PbHfCl6 (No. 15)
functional: r²SCAN+rVV10
volume: 27.1 Å3/atom

LuTh2Si6C2N9 (No. 100)
functional: r²SCAN
volume: 12.4 Å3/atom

Li2Ti3Pd2AuIn2Al (I-4m2)
functional: r²SCAN
volume: 16.6 Å3/atom

Sr4SnTe5 (C2/m)
functional: r²SCAN+rVV10
volume: 36.2 Å3/atom

PbHfGeO5 (No. 2)
functional: r²SCAN
volume: 14.0 Å3/atom

BiScO3 (No. 161)
functional: r²SCAN
volume: 13.8 Å3/atom
expt.: BiScO3 (C2): volume = 13.73 Å³/atom (diffraction)

AlSb7O19 (C2)
functional: r²SCAN
volume: 11.3 Å3/atom

Y4GaSe3 (No. 139)
functional: r²SCAN
volume: 24.4 Å3/atom

orthorhombic CaHfO3 (Pnma)
functional: r²SCAN
volume: 12.7 Å3/atom

ZrO2 (Pbcn)
functional: r²SCAN
volume: 12.4 Å3/atom
expt.: ZrO2 (P21/c): volume = 11.74 Å³/atom (diffraction)

Ca4NiO3 (P4mm)
functional: LDA
volume: 14.4 Å3/atom

NiAs-type MgS
functional: r²SCAN+rVV10
volume: 17.6 Å3/atom
expt.: MgS (Fm-3m): volume = 17.61 Å³/atom (diffraction)